First-principles data

DFT (r2SCAN) run on FeB4 [P63/mmc], Ga substituting for B (7-fold site), 1 in 32 (remark: doubtful) finished: total spin moment per cell = 10.77 μB, maximum atom-resolved spin moment = 1.953 μB
PET-OMat-S (machine-learned potential) run on Mg3AuZn2 [P4/mmm], Al_{Zn} defect, substitution level 1/8 finished: energy of substitution = 0.31 eV
mBEEF run on ScNbAs [P4/nmm], Sn substituting for Nb, 1 in 8 finished: electronic DOS in a window of about ±0.4 eV centered on the Fermi energy = 0.603 states/eV per atom
DFT (r2SCAN) run on Cu10Al3ZnGa2 [Amm2] (remark: doubtful: it includes the strain energy of another functional's geometry) finished: energy of mixing ΔE_mix (reference states: Cu5Zn2Ga and Cu5Al2Ga, both in space group I4/mmm) = -4.438 meV atom⁻¹
HISS run on MnPt5P [P4/mmm] finished: net magnetic moment μ = 0.72 μB per atom [lab value: saturation moment per atom = 0.6414 μB (layered tetragonal, single crystal, in a saturating field, 2 K, magnetisation)]
DFT (LDA) run on PtSe2Br2, Se_{Br}× defect in a sheet, supercell of 20 atoms (remark: doubtful) finished: E_vac − EF = 5.99 eV
DFT (PBEsol) run on TiSiSb, (100)-oriented film, thickness ≈ 9 Å, indices referred to the ordered cell, Zr substituted for the outermost Ti finished: average nearest-neighbor distance ⟨dNN⟩ = 2.657 Å, vertical distance between the top and bottom atoms = 7.424 Å, minimum distance d_min from a substitution site to any atom in the rest of the slab = 2.682 Å
PBEsol+D3(BJ) run on Mg2Cd4S3Se3 [P2/m], As substituting for Se (next to 2 Cd and 4 Mg), 1 in 6 (remark: doubtful) finished: total spin moment per cell = 0.217 μB, maximum atom-resolved spin moment = 0.088 μB